Simulation summary

DFT-r2SCAN predicts that CaNi<sub>4</sub>As<sub>2</sub> [P4<sub>2</sub>/mnm] has an atomic volume of 13.9 A^3/atom.
r²SCAN+rVV10 predicts that Cs2LiP [Cmcm] has an atomic volume of 34.3 A^3/atom.
r²SCAN+rVV10 predicts that PuHI [P4/nmm] has an atomic volume of 22.3 A^3/atom.
r²SCAN+rVV10 predicts that PtS<sub>2</sub> [P2<sub>1</sub>/c] has an atomic volume of 19.5 A^3/atom. Measurements on PtS2 (P-3m1) find a volume of 18.26 Å³/atom (diffraction).
DFT-r2SCAN predicts that V<sub>4</sub>Mn<sub>3</sub>Co [Pmmm] has an atomic volume of 12.7 A^3/atom.
r²SCAN+rVV10 gives CaLa2Te4 [P2/m] an atomic volume of 37.7 A^3/atom.
DFT-r2SCAN gives Zr2Pd4Cu3 [C2/m] an atomic volume of 15.1 A^3/atom.
DFT-r2SCAN gives CoRu<sub>4</sub>Al<sub>5</sub> [P4/mmm] an atomic volume of 12.9 A^3/atom.
DFT-r2SCAN predicts that LaMgCu2Ga2 [P-3m1] has an atomic volume of 18.8 A^3/atom.
r²SCAN+rVV10 gives CsAgPuCl<sub>6</sub> [P-31c] an atomic volume of 34.9 A^3/atom.
DFT-r2SCAN predicts that Au<sub>5</sub>SiSb [P4/mmm] has an atomic volume of 18.8 A^3/atom.
DFT-r2SCAN predicts that Rb3PbF7 [Cm] has an atomic volume of 19.8 A^3/atom.
DFT-r2SCAN gives Ba<sub>2</sub>Pt<sub>4</sub>Zn<sub>3</sub>Sn [P-4m2] an atomic volume of 21.5 A^3/atom.
DFT-r2SCAN predicts that Nb<sub>2</sub>FeCo<sub>9</sub> [P4/mmm] has an atomic volume of 11.7 A^3/atom.
r²SCAN+rVV10 predicts that Tl<sub>3</sub>LaNp<sub>2</sub>S<sub>6</sub> [C2/m] has an atomic volume of 27.6 A^3/atom.
DFT-r2SCAN gives La<sub>3</sub>Pd<sub>3</sub>Cu [C2/m] an atomic volume of 24.0 A^3/atom.
r²SCAN+rVV10 gives K<sub>6</sub>AgBr<sub>5</sub> [C2/m] an atomic volume of 35.8 A^3/atom.
r²SCAN+U gives CoP<sub>4</sub>O<sub>11</sub> [P-1] an atomic volume of 12.5 A^3/atom. As measured, CoP4O11 (P21/c) has a volume of 12.88 Å³/atom (diffraction).
DFT-r2SCAN gives Mg<sub>4</sub>Pd<sub>3</sub>Pt<sub>2</sub> [P-3m1] an atomic volume of 15.5 A^3/atom.
DFT-r2SCAN gives Sr<sub>2</sub>Ag<sub>4</sub>GaAl<sub>3</sub> [P-4m2] an atomic volume of 22.0 A^3/atom.
DFT-r2SCAN gives La<sub>5</sub>Y<sub>2</sub>In<sub>4</sub> [P2/m] an atomic volume of 30.8 A^3/atom.
DFT-r2SCAN predicts that Fe<sub>2</sub>Pd<sub>3</sub>Au [P4/mmm] has an atomic volume of 14.6 A^3/atom.
r²SCAN+rVV10 gives C<sub>10</sub>H<sub>10</sub>O<sub>7</sub> [P-1] an atomic volume of 9.1 A^3/atom.
DFT-r2SCAN predicts that TlBa2RuO6 [C2/m] has an atomic volume of 14.5 A^3/atom.